Computed values

In2PN (P-4m2); PBE+D3(BJ); volume per atom 20.3 Å³/atom
CrTi2HfN4 (Pmmm); rVV10; density of states within about 0.2 eV of the Fermi energy 0.399 states/eV per atom; spin polarisation near the Fermi level -7.50 %; largest on-site spin moment 1.972 μB
PtGeSb2TeSe4 (Cm); revTPSS (remark: doubtful: it includes the strain energy of another functional's geometry); formation energy from the elements -0.12 eV per atom
NaCl-type rubidium bromide; PET-MAD-S 1.6 (machine-learned potential); volume per atom 41.8 Å³/atom [expt.: volume 40.65 Å³/atom (diffraction)]
NiPdTi2Si4 (Pm); PET-OMat-S (machine-learned potential); formation energy from the elements -0.45 eV per atom
GaPd2 (P-62m); r2SCAN; formation energy from the elements -0.60 eV per atom [expt.: GaPd2 (Pnma): formation enthalpy -0.667 eV per atom (give or take 0.021, by high-temperature direct synthesis calorimetry)]
orthorhombic calcium chloride (Pnnm), ε_biax = +1.2% in the (010) plane; LDA (remark: doubtful: the cell may not be fully relaxed); calculated lowest direct band-gap energy E_dir 4.992 eV [expt.: unstrained CaCl2 (Pnnm): band gap 10.5 eV (single crystal, XPS and quantum yield)]
Sn2Ni3Ag2 (C2/m), ε_biax = -3.6% in the (001) plane; MACE-MPA-0 (machine-learned potential); volume per atom 17.2 Å³/atom
FeZrRbAs2 (I-4m2), ↑↓↑↓ spin stacking of (101) planes; PBEsol; volume per atom 25.1 Å³/atom
KPbBr3 (Pm-3m), at 2 GPa; LDA; calculated Eg 1.23 eV
ZnMn3F8 (P-42m), -2.4% axial strain in the [001] direction; PBEsol; length of lattice vector a 5.207 Å; c 5.047 Å; D_calc 4.638 g/cc; average nearest-neighbor distance 2.042 Å; shortest Mn–X distance (X in the first shell) 2.096 Å; maximum first-shell bond length around manganese 2.400 Å
ordered W0.75Mo0.25Se2 (P-6m2), ε_biax = -1% in the (0001) plane; PBE+D3(BJ); volume per atom 19.5 Å³/atom
lithium niobite (P6_3/mmc), at p = 4.5 GPa; r2SCAN; length of lattice vector a 2.885 Å; c 10.29 Å; D_calc 5.904 g/cc; average nearest-neighbor distance 2.094 Å; shortest Li–X distance (X in the first shell) 2.083 Å; maximum first-shell bond length around lithium 2.083 Å [expt.: LiNbO2 (P63/mmc) at ambient pressure: a = 2.921, c = 10.459 Å (diffraction)]
Al4CoNd (Pmma); PBE; volume per atom 17.8 Å³/atom
AuBr (I41/amd), at 6 GPa; PBE+D3; electron effective mass 0.12 m₀
rock-salt NbC (Fm-3m); rSCAN (remark: without LO-TO splitting); maximum zone-center phonon frequency (no LO-TO splitting) 519 cm-1 [expt.: zone-centre TO phonon 17 THz (zone-centre optical mode, TO and LO not distinguished)]